compound & space group & functional & calculated bandgap [eV] & observed \\
\hline
Zn₂In(BO₃)I₂ & R3, No. 146 & HSE06 & 3.61 & - \\
PoSe2 & Pnnm & r2SCAN+rVV10 & 0.09 & - \\
Rb₂SrGeO₄ & Pc, No. 7 & r2SCAN & 3.55 & - \\
SnC2O4 & C2/c & HSE06 & 3.82 & - \\
AcSiH & Cmcm, No. 63 & r2SCAN & 0.00 & - \\
K₅V₃F₂₀ & P1̄, No. 2 & r2SCAN & 1.99 & - \\
Rb₂PdC₂ & Pbcn, No. 60 & HSE06 & 2.64 & Rb2PdC2 (P-3m1): optical gap 2.77 eV (at the absorption edge's inflection point, at an unstated temperature, by diffuse reflectance, on a powder) \\
sodium aluminum hydride & I4₁/a, No. 88 & HSE06 & 5.81 & - \\
LiSrN & Pnma, No. 62 & r2SCAN+rVV10 & 1.12 & - \\
Li₃CoN₂ & Immm, No. 71 & r2SCAN & 0.36 & - \\
Ca₃Zn₃W₂O₁₂ & Ia3̄d, No. 230 & HSE06 & 4.42 & - \\
K4BaBi2 & Pmm2 & r2SCAN & 0.80 & - \\
lithium metatitanate & Cmc2₁, No. 36 & r2SCAN & 4.53 & - \\
Hg2O & P3121 & HSE06 & 0.67 & - \\
ferroferric oxide & P4₁, No. 76 & r2SCAN+U & 1.06 & - \\
potassium tribromide & Pnnm, No. 58 & HSE06 & 3.24 & - \\
pyrite-type zinc diselenide & Pa3̄, No. 205 & HSE06 & 1.67 & - \\
PdHfTe₂ & P3m1, No. 156 & HSE06 & 0.70 & - \\
LaMg₂Ni & Cmcm, No. 63 & r2SCAN & 0.00 & - \\
TlCrGeS₄ & P2/m, No. 10 & r2SCAN & 0.32 & - \\
MgBeSe₂ & I4̄2d, No. 122 & HSE06 & 3.65 & - \\
LuAlF₆ & Pca2₁, No. 29 & HSE06 & 8.70 & - \\
CsSi₄(SeH)₃Se₇ & P1, No. 1 & DD-r2SCANH with spin-orbit coupling & 4.33 & - \\
NaZnP & P6₃/mmc, No. 194 & HSE06 & 2.03 & - \\
AlSiS₄ & I4̄, No. 82 & r2SCAN & 0.00 & - \\
Y₃Ag₃Sb₄ & I4̄3d, No. 220 & r2SCAN & 0.73 & - \\
Li2NiCoO4 & P2/m & r2SCANh & 1.00 & - \\
NaLiNb₂O₆ & R3, No. 146 & PBE0 & 5.57 & - \\
SrAu₂O₂ & I4₁/amd, No. 141 & r2SCAN & 1.82 & - \\
defect chalcopyrite cadmium thiogallate & I4̄, No. 82 & HSE06 & 3.26 & band gap 3.44 eV \\
YZrBi & I4/mmm, No. 139 & PBE & 0.00 & - \\
rhombohedral arsenic tritelluride & - & HSE06 & 0.52 & As2Te3 (amorphous): optical gap 0.83 eV (300 K, liquid quenched) \\